CdI2-type stannic selenide was studied in LDA, where its volume equals 24.7 Å³/atom. Experimentally, it has a volume of 25.64 Å³/atom (diffraction).
Within AM05, Ca3BaS (#221) is found to have a density of states within about 0.2 eV of the Fermi level of 1.179 states/eV per atom.
CsCl-type LaZn (Pm-3m) was studied in SevenNet-0 (machine-learned potential), where its shear modulus (Hill average) equals 13.51 GPa, its Young's modulus (Hill average) equals 37.19 GPa, its elastic constant C11 equals 64.75 GPa, its elastic constant C12 equals 43.03 GPa, its elastic constant C44 equals 15.62 GPa and its Poisson's ratio (Hill average) equals 0.377.
Within PW91, AlScInN3 (#44) is found to have a calculated smallest direct gap of 2.098 eV.
Within revPBE, Cs6CoZnCl10 (#121) (-2.4% uniaxial strain along [110], other dimensions held) is found to have a largest spin moment on one atom of 2.427 μB.
Within PET-MAD-S 1.6 (machine-learned potential), YSc2GaN4 (#12) is found to have a shear modulus (Hill average) of 113.3 GPa and a Young's modulus (Hill average) of 282.5 GPa.
Within PET-OMat-S (machine-learned potential), ditantalum pentoxide (Ta2O5) (#12) (+1% biaxial strain in the (100) plane) is found to have a volume of 18.9 Å³/atom. Experiment gives unstrained Ta2O5 (Pmmm) a volume of 12.73 Å³/atom (diffraction).
SnPbS2 (#123) was studied in GGA-PBEsol, where its lattice constant a equals 4.122 Å, its lattice constant c equals 5.824 Å, its density equals 6.545 g/cm³, its mean distance to the nearest neighbour equals 2.912 Å, its shortest distance from Pb to its first shell of neighbours equals 2.912 Å and its longest distance from Pb to its first shell of neighbours equals 2.915 Å. When SnPbS2 (teallite, Pnma) is measured, the density is 6.36 g/cm³ (measured on mineral).
Within PBE+D3(BJ), bromine(III) fluoride (BrF3) (#36) (-0.5% biaxial strain in the (001) plane) is found to have a calculated smallest direct gap of 2.287 eV.
Within GGA-PBE, ordered Sn0.5Si0.5O2 (#5) is found to have a hole mass (harmonic mean over directions) of 2.040 m_e.
ordered Zr0.25Ti0.75O2 (#3) (-0.8% uniaxial strain along [001]) was studied in r²SCAN, where its volume equals 10.7 Å³/atom.
molybdenum(IV) telluride (MoTe2) (#58) was studied in PET-OMat-S (machine-learned potential) (remark: without LO-TO splitting), where its highest zone-center phonon equals 231 cm-1. Experiment gives MoTe2 (P63/mmc) a highest zone-centre phonon of 290 cm⁻¹ (micro-Raman).
Within GGA-PBEsol, Tl2Ga2SeTe3 (#42) (-1% biaxial strain in the (100) plane) is found to have an energy relative to the unstrained cell of 1.115 meV/atom and a mean in-plane stress, positive in tension of -0.570 GPa.
Within PET-OMat-S (machine-learned potential), La3FeAl2O9 (#123) is found to have a shear modulus (Hill average) of 114.4 GPa, a Young's modulus (Hill average) of 275.9 GPa, an elastic constant C11 of 285.8 GPa, an elastic constant C12 of 92.19 GPa, an elastic constant C13 of 88.16 GPa and an elastic constant C33 of 295.0 GPa.
Within PET-OMAD-S (machine-learned potential), Li2F (P-3m1) (+0.8% uniaxial strain along [11-20]) is found to have an energy relative to the unstrained cell of 0.168 meV/atom and a uniaxial stress, positive in tension of 0.617 GPa.
Within PET-OMat-S (machine-learned potential), Ba2CuTe3 (#174) is found to have a formation energy of -0.87 eV/atom.
Within r²SCAN, HfNbO4 (#115) (at 10 GPa) is found to have a density of states within about 0.2 eV of the Fermi level of 0.655 states/eV per atom.
zinc metasilicate (ZnSiO3) (#12) (-2.25% uniaxial strain along [010], other dimensions held) was studied in rigid-ion Morse (force field) (remark: doubtful: it relaxed to a cell whose proportions differ from the given one's by over 8%), where its energy relative to the unstrained cell equals 4.740 meV/atom and its uniaxial stress, positive in tension equals -6.393 GPa.
ordered GaSb0.75As0.25 (#25) was studied in LDA, where its density equals 5.667 g/cm³, its mean distance to the nearest neighbour equals 2.532 Å, its lattice constant a equals 4.215 Å, its lattice constant b equals 8.437 Å, its lattice constant c equals 5.926 Å and its mean distance from the Sb site to its 4 nearest neighbours equals 2.614 Å.
TiSi3Ge4 (#215) was studied in GGA-PBEsol (remark: without LO-TO splitting), where its highest zone-center phonon equals 366 cm-1.
Within PET-OMat-S (machine-learned potential), MoCo2Ni (#25) is found to have a bulk modulus of 196 GPa.
YVCoAg (#38) was studied in SevenNet-0 (machine-learned potential) (remark: without LO-TO splitting), where its highest zone-center phonon equals 250 cm-1.
Within GGA-PBE, tungstia (WO3) (#221) (-0.75% biaxial strain in the (001) plane) (remark: without LO-TO splitting) is found to have a highest zone-center phonon of 576 cm-1.
Si3Sb4 (#173) was studied in GGA-PBE, where its formation energy equals 0.35 eV/atom.
Within PBE+SOC, a freestanding sheet of TiSnS4 (on the lattice of TiSnSe4) is found to have an ionization potential of 6.47 eV.
Within GGA-PBEsol, Rb2Mg8YLuSb8 (#12) (+2% biaxial strain in the (001) plane, other dimensions held) is found to have an electron effective mass of 0.27 m_e.
Si2GeO6 (#21) (+2% biaxial strain in the (001) plane, other dimensions held) was studied in PET-OMAD-S (machine-learned potential), where its energy relative to the unstrained cell equals 8.672 meV/atom and its mean in-plane stress, positive in tension equals 4.625 GPa.
Within GGA-PBE, SrCaRu2O6 (#123) is found to have a density of 5.755 g/cm³, a mean distance to the nearest neighbour of 2.133 Å, a lattice constant a of 5.584 Å, a lattice constant c of 3.941 Å and a mean distance from the Ru site to its 6 nearest neighbours of 1.973 Å.
PtNi3Si4 (#26) (-2% uniaxial strain along [100]) was studied in GGA-PBE, where its density of states within about 0.4 eV of the Fermi level equals 0.288 states/eV per atom and its uniaxial stress, positive in tension equals -2.530 GPa.
TiBiFe2O6 (R3) was studied in GGA-PBEsol, where its formation energy equals -1.74 eV/atom.
silver bismuth diselenide (AgBiSe2) (#123) was studied in r²SCAN+rVV10 (remark: doubtful), where its mean Fermi velocity equals 3.793 10⁵ m/s.
lithium hexafluoromanganate(IV) (Li2MnF6) (#163) (no spin) was studied in PBE+U (remark: doubtful: it includes the strain energy of another functional's geometry), where its energy relative to the ferromagnetic start equals 3637 meV per Mn atom.